DFT results

hexagonal ZnS, -2.4% equibiaxial strain in (0001), other strain components zero by Stillinger-Weber (force field) => E(ε) − E(0) 16.76 meV per atom, average in-plane stress (tensile positive) -6.843 GPa
rock-salt VC (space group No. 225), -1% isotropic strain within the (001) plane by r2SCAN (remark: without LO-TO splitting) => ω_max(Γ) 568 cm^-1
Ge2GaSb3Se8 (space group No. 21) by PBEsol => atomic volume 24.3 Å³ per atom
PtNi3Ge4 (space group Pmc21) by SevenNet-0 (machine-learned potential) => Hill shear modulus 30.85 GPa, Young's modulus (Voigt–Reuss–Hill average) 85.91 GPa, VRH Poisson's ratio 0.392, polycrystalline longitudinal sound velocity 4.271 km/s, speed of sound (shear waves, polycrystal) 1.798 km/s, Debye temperature from elastic constants 248.8 K
Ba2TiReO6 (space group No. 225) by PBEsol => total magnetic moment per atom 0.04 μ_B/atom
W2MoO9 (space group No. 65), +2% equibiaxial strain in (010), other strain components zero by HSE06@PBE => calculated direct gap Eg,dir 2.478 eV
In2BN3 (space group No. 186) by r2SCAN => atomic volume 12.4 Å³ per atom
MoFeGe (space group P-62m) by PET-OMat-S (machine-learned potential) (remark: not the ground state) => Hill shear modulus 71.94 GPa, Young's modulus (Voigt–Reuss–Hill average) 188.1 GPa, second-order elastic constant C11 251.4 GPa, second-order elastic constant C12 91.41 GPa, second-order elastic constant C13 134.9 GPa, second-order elastic constant C33 242.4 GPa
La3NbO7 (space group No. 63), -1.2% isotropic strain within the (001) plane by r2SCAN => maximum first-shell Nb–neighbour separation r_max 2.018 Å, out-of-plane strain ε⊥ for the (001) orientation 0.846 %
ordered Ga0.5Al0.5P (space group No. 156), ε_[11-20] = -1.5%, uniaxial by PBE => ε(0) 11.5
rock-salt ZrN (space group No. 225) by r2SCAN => atomic volume 12.1 Å³ per atom; vs expt.: volume = 11.99 Å³/atom (diffraction)
Fe2CoNi (space group No. 25), +2.4% [001]/[010] shear strain by PBEsol => calculated electronic band gap 0.00 eV
Na2AgCuO4 (space group Amm2) by PBE => lattice constant a 5.664 Å, unit-cell parameter b 3.737 Å, lattice constant c 11.14 Å, ρ 3.962 g/cm^3, nearest-neighbor distance averaged over all atoms 2.011 Å, min. Na–1NN distance 2.352 Å
ScRuNi2O6 (space group No. 146) by PBEsol (remark: not the ground state; doubtful) => formation enthalpy -1.62 eV/atom
BN, 2D sheet, biaxially strained in plane by -0.75% by HSE06@PBE => calculated direct gap Eg,dir 6.188 eV
WMoS2Te2 (space group No. 8) by r2SCAN+D3(BJ) => orientationally averaged effective hole mass (harmonic average) 1.339 m_e
zinc-blende CdS, ε = +3% along [001], all other strain components zero by r2SCAN => calculated electronic band gap 1.43 eV; vs expt.: unstrained CdS (sphalerite, F-43m): band gap = 2.42 eV (298 K)
Hf2TiO6 (space group No. 71) by MACE-MPA-0 (machine-learned potential) => bulk modulus B 246 GPa
KLiMoO4 (space group No. 8) by LDA (remark: doubtful: it includes the strain energy of another functional's geometry) => formation enthalpy -2.27 eV/atom
LiCa3MgB3N6 (space group No. 166), +1.2% isotropic strain within the (0001) plane by r2SCAN => lattice constant a 10.14 Å, lattice constant c 5.748 Å, ρ 2.608 g/cm^3, nearest-neighbor distance averaged over all atoms 1.726 Å, min. N–1NN distance 1.331 Å, maximum first-shell N–neighbour separation r_max 1.331 Å
ordered Sn0.5Ge0.25Si0.25 (space group No. 25), ε_[100] = -2.25%, uniaxial by PBE => maximum first-shell Si–neighbour separation r_max 2.632 Å, average Poisson strain 0.559 %
GeSi3 (space group R3m) by HSE06@PBE => calculated direct gap Eg,dir 1.792 eV
In2PN (space group P-4m2) by PET-OMAD-S (machine-learned potential) => formation enthalpy 0.03 eV/atom
AsAlN2 (space group No. 156) by PBEsol (remark: without LO-TO splitting) => ω_max(Γ) 843 cm^-1